As measured, Mg2PtSi (P63/mmc) has a volume of 16.73 Å³/atom (diffraction). When hexagonal Mg₂PtSi (space group P6₃/mmc) is calculated with HSE06+D3, the volume per atom is 15.9 Å3/atom.

When NaAgCu2O4 (space group P-1) is calculated with r2SCAN+U, the r2SCAN+U BTE phonon MFP at 50% thermal conductivity accumulation at 300 K is 25.4 nm and the Γ_4ph/Γ_total of heat-carrying phonons at 300 K (r2SCAN+U, BTE) is 7.5 %.

When rhombohedral zinc fluorosilicate (space group R3̄) is calculated with r2SCAN meta-GGA, the G is 39 GPa and the E is 88 GPa.

We ran DD-r2SCANH with spin-orbit coupling on tetragonal ZrSn₂O₆ (space group P4₂/mnm) and found that its DD-r²SCANH Eg(min. direct) − Eg(fundamental) is 0.00 eV.

In the lab, Mg2SiO4 (forsterite, Pnma) shows a band gap of 7.8 eV. We ran HSE06 hybrid DFT on Mg2SiO4 (space group I-42d) and found that its computed band-gap energy is 6.39 eV.

When the (100) orthorhombic SnMoO₄ surface (space group Pnna) is calculated with r2SCAN meta-GGA, the surface energy per unit area is 0.31 J/m2.

When hexagonal KAcTe₂ (space group P6₃/mmc) is calculated with r2SCAN+rVV10, the maximum acousto-optical figure of merit n⁶p²/(ρv³) for longitudinal sound waves is 51.33 10⁻¹⁵ s³/kg, the maximum Brillouin figure of merit n⁷p²/(ρv) is 686 10⁻⁹ m² s/kg, the pressure coefficient of the mean refractive index is 30.50 10⁻³ per GPa and the maximum stress-optic constant C is 10.36 per TPa.

We ran r2SCAN meta-GGA on monoclinic BaSeF (space group C2/m) and found that its width of the transparency window above the lowest plasmon is 0.92 eV, its width of the spectral range with hyperbolic behavior is 1.41 eV, its CIE 1976 a,b chroma is 11, its lightness in CIE L*a*b* colour space is 30, its a* value is -1 and its b* color value (+ yellow, − blue) is -10.

We ran DFT (PBEsol) on the (303̄1) hexagonal LuHf₃Be₄Ge₄ surface (space group P6̄m2) and found that its surface energy per unit area is 2.05 J/m2.

We ran r2SCAN meta-GGA on trigonal GeRe₂O₆ (space group P3̄1m) and found that its theoretical density is 10.16 g cm⁻³, its decomposition energy ΔEd (compound minus competing phases) is 44 meV per atom and its cohesive energy (E_coh) is 5.66 eV atom⁻¹.

We ran the Bethe-Salpeter equation (on r2SCAN's bands) on tetragonal Na₄UO₅ (space group I4/m) and found that its BSE binding energy of the lowest singlet exciton is 2.015 eV, its first bright exciton energy above S1 is 959 meV, its splitting between the lowest singlet and the first non-dark singlet is 959 meV, its total oscillator strength per unit volume of the lowest-energy bright exciton is 0.37 per nm³, its oscillator strength of the first bright exciton along its strongest polarization direction is 0.6 per nm³ and its energy of the lowest singlet exciton relative to the lowest triplet is 514.2 meV.

We ran HSE06 hybrid DFT on AgAl3As2Se2 (space group P-4m2) and found that its maximum directional lattice thermal conductivity κ_lat at T = 300 K (BTE with HSE06 force constants) is 4.17 W/(m·K).

When Tb11CdAuGe8Si3O42 (space group C2/m) is calculated with r2SCAN, harmonic, the maximum phonon frequency (r2SCAN) is 784 1/cm, the minimum r2SCAN phonon frequency at cell-doubling zone-boundary points (negative if imaginary) is 20 1/cm, the upper-to-lower edge frequency ratio of the lowest phonon band gap (r2SCAN, 1 if no gap) is 1, the single-axis r.m.s. atomic displacement √⟨u²⟩ of Ge at T = 0 K (r2SCAN meta-GGA) is 0.0319 Å, the germanium phonon band centre ωav (r2SCAN) is 274 1/cm and the Ge-sublattice mean force constant at the r2SCAN level is 380 N/m.

We ran r2SCAN meta-GGA on Lu5Zr2TiN8 (space group P-3m1) and found that its magnetization M is 0.00 μ_B/atom.

When orthorhombic AlSiAs (space group Pmn2₁) (temperature: 300) is calculated with r2SCAN meta-GGA, the largest principal value of the r2SCAN BTE lattice thermal conductivity tensor at 300 K is 57.48 W/(m·K), the lattice contribution to the thermal conductivity at 300 K (directional average, single isotope per element, r2SCAN + BTE) is 41.81 W/(m·K), the r2SCAN BTE 4ph share of heat-carrying phonon scattering at T = 300 K is 9.0 %, the cutoff MFP giving half of the total lattice thermal conductivity at 300 K by the BTE with the r2SCAN meta-GGA is 420.8 nm, the κL along a at 300 K (BTE, r2SCAN) is 57.48 W/(m·K) and the κL along b at 300 K (r2SCAN, phonon BTE) is 28.42 W/(m·K).

We ran HSE06 hybrid DFT on cubic Cs₃AsTe₃ (space group P2₁3) and found that its computed band-gap energy is 2.24 eV.